DFT results

[PET-OMat-S (machine-learned potential)] ordered Sn0.2Ge0.8S0.2Te0.8 in Cm (remark: without LO-TO splitting): maximum zone-center phonon frequency (no LO-TO splitting) = 235 cm^-1
[DFT-PBEsol] Ta2Nb2C3 in R3m (remark: without LO-TO splitting): maximum zone-center phonon frequency (no LO-TO splitting) = 698 cm^-1
[PET-OMat-S (machine-learned potential)] HfTiAg in I4mm (remark: without LO-TO splitting): maximum zone-center phonon frequency (no LO-TO splitting) = 235 cm^-1
[PET-OMAD-S (machine-learned potential)] Ti2TaMo3 in Cmmm (remark: without LO-TO splitting): maximum zone-center phonon frequency (no LO-TO splitting) = 235 cm^-1
[DFT-PBEsol] CoCu2 in I4/mmm (remark: without LO-TO splitting): maximum zone-center phonon frequency (no LO-TO splitting) = 255 cm^-1
[DFT-PBE] Li2NbBiO6 in R-3 (remark: without LO-TO splitting): maximum zone-center phonon frequency (no LO-TO splitting) = 721 cm^-1
[PET-OMat-S (machine-learned potential)] TiNbGe2Si2 in C2 (remark: without LO-TO splitting): maximum zone-center phonon frequency (no LO-TO splitting) = 361 cm^-1
[DFT-PBEsol] ordered Si1.5Ge0.5C in I-4m2 (remark: without LO-TO splitting): maximum zone-center phonon frequency (no LO-TO splitting) = 742 cm^-1
[SevenNet-l3i5 (machine-learned potential)] ordered Ta0.5Nb0.5N in P-3m1 (remark: without LO-TO splitting): maximum zone-center phonon frequency (no LO-TO splitting) = 695 cm^-1
[Stillinger-Weber (force field)] Hg2Zn2S3Se in P3m1 (remark: without LO-TO splitting): maximum zone-center phonon frequency (no LO-TO splitting) = 428 cm^-1
[MACE-MPA-0 (machine-learned potential)] AuCuSn2 in Pnnm (remark: without LO-TO splitting): maximum zone-center phonon frequency (no LO-TO splitting) = 189 cm^-1
[DFT-PBEsol] Au4Ag in R-3m (remark: without LO-TO splitting): maximum zone-center phonon frequency (no LO-TO splitting) = 167 cm^-1
[PET-MAD-S 1.6 (machine-learned potential)] ordered InP0.2As0.6Sb0.2 in R3m (remark: without LO-TO splitting): maximum zone-center phonon frequency (no LO-TO splitting) = 312 cm^-1
[PBE+D3(BJ)] ordered GaTe0.5Se0.5 in P-3m1 (remark: without LO-TO splitting): maximum zone-center phonon frequency (no LO-TO splitting) = 289 cm^-1
[PET-OMat-S (machine-learned potential)] ordered In0.4Ga0.6As in C2 (remark: without LO-TO splitting): maximum zone-center phonon frequency (no LO-TO splitting) = 241 cm^-1 [lab value: In0.4Ga0.6As (alloy, F-43m): highest zone-centre phonon = 260 cm⁻¹ (far-infrared reflectivity)]
[DFT (LDA)] PdNiGeSi in Pmc2_1 (remark: without LO-TO splitting): maximum zone-center phonon frequency (no LO-TO splitting) = 380 cm^-1
[PET-OMAD-S (machine-learned potential)] Ga2AlP2As in P3m1 (remark: without LO-TO splitting): maximum zone-center phonon frequency (no LO-TO splitting) = 424 cm^-1
[PET-OMAD-S (machine-learned potential)] In2GaNAs2 in Imm2 (remark: without LO-TO splitting): maximum zone-center phonon frequency (no LO-TO splitting) = 490 cm^-1
[Stillinger-Weber (force field)] ordered HgSe0.4Te0.6 in C2 (remark: without LO-TO splitting): maximum zone-center phonon frequency (no LO-TO splitting) = 206 cm^-1
[PBE+D3(BJ)] ordered Sb2Se0.5Te2.5 in P2/m (remark: without LO-TO splitting): maximum zone-center phonon frequency (no LO-TO splitting) = 174 cm^-1
[MACE-MPA-0 (machine-learned potential)] FeCu in P4/mmm (remark: without LO-TO splitting): maximum zone-center phonon frequency (no LO-TO splitting) = 247 cm^-1
[MACE-MPA-0 (machine-learned potential)] ZrNb2CN2 in Immm (remark: without LO-TO splitting): maximum zone-center phonon frequency (no LO-TO splitting) = 536 cm^-1
[DFT (LDA)] BaAg2TiS4 in I222 (remark: without LO-TO splitting): maximum zone-center phonon frequency (no LO-TO splitting) = 417 cm^-1
[SevenNet-l3i5+D3(BJ) (machine-learned potential)] ordered Sb2Se1.5Te1.5 in C2/m (remark: without LO-TO splitting): maximum zone-center phonon frequency (no LO-TO splitting) = 193 cm^-1